Computed values

potassium fluoride (Fm-3m); optB88-vdW; speed of sound for longitudinal waves: 4.84 km/s; transverse acoustic velocity: 2.70 km/s; Debye temperature (Θ_D): 329 K [experiment: longitudinal speed of sound 4.618 km/s (rock salt, 295 K, Hill average of single-crystal constants, ultrasonic pulse), transverse speed of sound 2.587 km/s (298 K), Debye temperature 336 K (from elastic constants at 4.2 K)]
BeAlSiO4(OH) (P21/c); BEEF-vdW; polycrystalline shear modulus G: 92.6 GPa; E (polycrystalline average): 229 GPa; effective isotropic Poisson ratio: 0.235; elastic constant C11: 267 GPa; elastic constant C12: 74.4 GPa; elastic constant C13: 95.8 GPa
xenotime yttrium orthophosphate, geometry optimized with r2SCAN; PBE0; computed minimum direct energy gap: 8.79 eV [experiment: band gap 8.1 eV]
V5Ge3 (I4/mcm); r2SCAN; lattice constant a: 9.584 angstrom; lattice parameter c: 4.824 angstrom [experiment: a = 9.566, c = 4.841 Å (polycrystal, powder X-ray diffraction)]
CoPS3 (C2/m); PBE (remark: in its own antiferromagnetic order); net magnetization: 0.0 μB per atom
NbSe3 (P21/m); vdW-DF2; net magnetization: 0.0 μB per atom
FeBaF4 (Cmc21); r2SCANh; ΔH_f: -3.4 eV/atom
zinc-blende GaAs (F-43m); RPBE; lattice constant a: 5.805 angstrom [experiment: a = 5.65 Å (300 K)]
CuCdSe2O6 (P21/c); rev-vdW-DF2 (remark: in its own antiferromagnetic order); net magnetization: 0.0 μB per atom
nickel(II) tungstate (P2/c); r2SCAN0; computed bandgap: 5.4 eV [experiment: optical gap 3.0 eV (from a Tauc plot that assumes an indirect gap, at room temperature, by optical absorption, on a platelet of compacted powder)]
rutile titania (P42/mnm); BEEF-vdW, with its ensemble's spread; ΔH_f: -3.0 eV/atom [experiment: formation enthalpy -3.2639 eV/atom (rutile, 298.15 K, oxygen combustion calorimetry)]
Cd4As2Br3 (Pa-3); B3LYP; cell volume per atom: 31 Å^3/atom [experiment: volume 27.95 Å³/atom (150 K, diffraction)]